When GaAl5 (P-3m1) is calculated with DFT (LDA), the mean atomic volume is 16 Å3/atom.
We ran SG4 on BaP (C2/m) and found that its mean atomic volume is 29 Å3/atom.
We ran SevenNet-l3i5 (machine-learned potential) on B2 TiRu (Pm-3m) (-3% uniaxial strain along [111]) and found that its mean atomic volume is 15 Å3/atom. Experiment gives unstrained TiRu (Pm-3m) a volume of 14.47 Å³/atom (diffraction).
We ran CHGNet 0.3.0 (machine-learned potential) on Ca2Co3Au (R-3m) (+2% biaxial strain parallel to (10-10)) and found that its mean atomic volume is 18 Å3/atom.
We ran r2SCAN+D4+SOC on Au4Ag (I4/mmm) and found that its mean atomic volume is 17 Å3/atom.
When ScLaPt2Al2 (P-3m1) (at a pressure of 8 GPa) is calculated with BLYP, the mean atomic volume is 20 Å3/atom.
When Sr2ZnTe2F2 (P-4m2) (+1.2% biaxial strain parallel to (100)) is calculated with TM, the mean atomic volume is 24 Å3/atom.
When Zr2VWCo2Si4 (C222) is calculated with DFT-r2SCAN, the mean atomic volume is 15 Å3/atom.
When AgAl3As2Se2 (P-4m2) is calculated with PET-OMAD-S (machine-learned potential), the mean atomic volume is 23 Å3/atom.
We ran PET-OMat-S (machine-learned potential) on Ti2Si3C5 (Imm2) and found that its mean atomic volume is 12 Å3/atom.
We ran MACE-MPA-0+D3(BJ) (machine-learned potential) on InGaS3 (Cmc21) (-2% uniaxial strain along [100]) and found that its mean atomic volume is 22 Å3/atom.
When Zn3CdO8 (R-3) is calculated with MACE-MPA-0 (machine-learned potential), the mean atomic volume is 11 Å3/atom.
We ran DFT-PBEsol on BaSb2O6 (barium antimonate) (P4/mmm) (-2% biaxial strain parallel to (001)) and found that its mean atomic volume is 14 Å3/atom. In the lab, unstrained BaSb2O6 (P-31m) shows a volume of 15.59 Å³/atom (294 K, diffraction).
We ran WC on ordered Cd0.75Mg0.25Se (I-42m) and found that its mean atomic volume is 28 Å3/atom.
When AsF4 (P1) is calculated with vdW-DF-C09, the mean atomic volume is 13 Å3/atom.
When RhGaS (Pmn21) (+1% [010] uniaxial strain) is calculated with DFT-HSE06, the mean atomic volume is 16 Å3/atom.
We ran r2SCAN+D3(BJ) on Hf4N4AtBr3 (Fmm2) and found that its mean atomic volume is 22 Å3/atom.
We ran HISS on D03 triiron silicide (-0.8% [001] uniaxial strain) (remark: doubtful) and found that its mean atomic volume is 12 Å3/atom. When unstrained Fe3Si (Fm-3m) is measured, the volume is 11.34 Å³/atom (diffraction).
We ran MS-B86bl on BaCaAu2Ag2 (P-3m1) and found that its mean atomic volume is 26 Å3/atom.
When In5GaS8 (I-4) (at 2 GPa) is calculated with r2SCAN+SOC, the mean atomic volume is 22 Å3/atom.
When CuAu-ordered GaAlN2 (P-4m2) is calculated with DFT-PBEsol, the mean atomic volume is 11 Å3/atom.
We ran DFT-r2SCAN on Zr6CN5 (P4/mmm) and found that its mean atomic volume is 12 Å3/atom.
When CaAu2GeS4 (I222) is calculated with PET-OMat-S (machine-learned potential), the mean atomic volume is 26 Å3/atom.
When Co7Ag (Fm-3m) is calculated with DFT-r2SCAN, the mean atomic volume is 12 Å3/atom.
We ran DFT-HSE06 on SrYAl2 (Amm2) (remark: doubtful: it relaxed to a cell whose proportions differ from the given one's by over 8%) and found that its mean atomic volume is 29 Å3/atom.
We ran MACE-MPA-0 (machine-learned potential) on AlB2 (aluminum diboride) (P6/mmm) (+1% [0001] uniaxial strain) and found that its mean atomic volume is 8 Å3/atom.
We ran DFT-PBEsol on InGaY4Sb6 (Cm) and found that its mean atomic volume is 34 Å3/atom.
When LaCuN (P42/mmc) is calculated with DFT-r2SCAN, the mean atomic volume is 17 Å3/atom.
We ran DFT-HSE06 on Rb2NaLiBr4 (P4mm) and found that its mean atomic volume is 35 Å3/atom.
We ran r2SCAN+SOC on BaSr2Mg2As4 (C2/m) and found that its mean atomic volume is 28 Å3/atom.
When SrMgZn2Ge2 (P-3m1) (-1.6% biaxial strain parallel to (0001)) is calculated with DFT-PBEsol, the mean atomic volume is 20 Å3/atom.
When Ga5PAsSb3 (R3m) (-0.8% biaxial strain parallel to (10-10)) is calculated with DFT-PBEsol, the mean atomic volume is 25 Å3/atom.